Simulation summary

| crystal | symmetry | system | observed | functional | average volume per atom [Å3/atom] |
|---|---|---|---|---|---|
| tetragonal Sn₈BePd₄₀Sc₇ | I4/mmm | - | - | r²SCAN | 17.0 |
| monoclinic V₁₆Ta₅S₄₀ | P2/m | - | - | r²SCAN | 19.0 |
| hexagonal Sc₄C₂SbHF | P6₃mc | - | - | r²SCAN | 14.3 |
| orthorhombic Al₆Au₂Ag₂Cu₆Ni₃ | Cmmm | - | - | r²SCAN | 13.2 |
| monoclinic Mg₄CaSrN₄ | C2/m | - | - | HSE06 | 13.7 |
| trigonal Mo₆Mg₂GdNaO₁₆ | P3m1 | - | - | r2SCAN+U | 11.7 |
| tetragonal In₇AgBa₂ | P-4m2 | - | - | r2SCAN+rVV10 | 28.6 |
| monoclinic Au₄Cu₆Pt₁₃Na₁₀Cs₂ | C2/m | - | - | r²SCAN | 22.0 |
| orthorhombic Al₂Ge₉ | Pmma | - | - | r²SCAN | 21.9 |
| tetragonal ZrSiTe | P4/nmm | - | volume = 21.66 Å³/atom (295 K, diffraction) | r2SCAN+rVV10 | 22.3 |
| monoclinic WZnSr₂O₆ | P2₁/c | - | volume = 12.52 Å³/atom (diffraction) | r2SCAN+rVV10 | 12.4 |
| Zr2VW2ReO16 | Pm | - | - | r2SCAN+rVV10 | 14.1 |
| orthorhombic HfCu₂CaO₄ | Pnnm | - | - | r²SCAN | 14.2 |
| EuGe2-type SrGe₂ | - | - | volume = 25.11 Å³/atom (diffraction) | r²SCAN | 25.4 |
| BiTa3Nb15Sb10HTe31 | Cm | no spin | - | r2SCAN+rVV10 | 23.7 |
| rhombohedral perovskite CuLaO₃ | - | - | volume = 11.54 Å³/atom (diffraction) | r²SCAN | 11.5 |
| rhombohedral CoO₂ | R-3m | - | CoO2 (Cm): volume = 10.12 Å³/atom (diffraction) | HSE06+D3 | 9.9 |
| orthorhombic SnIr₄Sb₃ | Pmmn | - | - | r²SCAN | 19.5 |
| monoclinic BeAg₂SiS₄ | Pc | - | - | r2SCAN+rVV10 | 19.0 |
| RaAg2SiS4 | P3121 | - | - | HSE06 | 24.6 |
| tetragonal Au₃W₈Ti₄ | I4mm | - | - | r²SCAN | 16.1 |
| NaNiP | P4/nmm | - | - | r²SCAN | 16.2 |
| NiPd3 | P4/mmm | - | - | r²SCAN | 13.9 |
| orthorhombic BaK₂OTe | Imma | - | - | HSE06+D3 | 28.4 |